Within AM05, strontium thioaluminate (SrAl$_{2}$S$_{4}$) in Cccm, #66 (remark: doubtful: it includes the strain energy of another functional's geometry) is found to have an E$_{f}$ of -1.39 eV/atom.
TaNbCo$_{3}$Cu in R3m, #160 (+3% (0001) biaxial strain) was studied in rev-vdW-DF2, where its average DOS within approximately ±0.2 eV of the Fermi level equals 1.175 states/eV per atom, its energy difference ΔE with respect to the unstrained lattice equals 27.72 meV per atom and its average in-plane normal stress (+ tensile, − compressive) equals 11.13 GPa.
HfZr$_{4}$TaN$_{6}$ in P3m1, #156 was studied in LDA, where its average DOS within approximately ±0.4 eV of the Fermi level equals 0.282 states/eV per atom.
Within GGA-PBEsol, Ca$_{2}$SSe in R$\bar{3}$m, #166 is found to have a cell volume per atom of 23.8 A^3/atom.
aluminium nitride (AlN) in F$\bar{4}$3m, #216 (under uniaxial strain of -2% in the [110] direction) was studied in HSE, where its calculated lowest direct bandgap equals 5.585 eV, its energy difference ΔE with respect to the unstrained lattice equals 4.648 meV per atom and its uniaxial tensile stress (negative in compression) equals -7.186 GPa. In the lab, AlN (F-43m) shows a smallest direct gap of 5.93 eV (film, spectroscopic ellipsometry).
Within HSE, Pb$_{3}$S$_{2}$Se in C2/c, #15 ((001) plane strained biaxially by -2.4%, remaining dimensions unchanged) is found to have a calculated E$_{g}$ of 0.48 eV.
Within GGA-PBEsol, Sn$_{5}$Ge$_{2}$Pb$_{3}$ in Imm2, #44 is found to have a cell volume per atom of 34.2 A^3/atom.
titanium monoarsenide (TiAs) in P$\bar{6}$m2, #187 (-2% (0001) biaxial strain) was studied in HSE, where its magnetization M equals 0.45 μ_B/atom.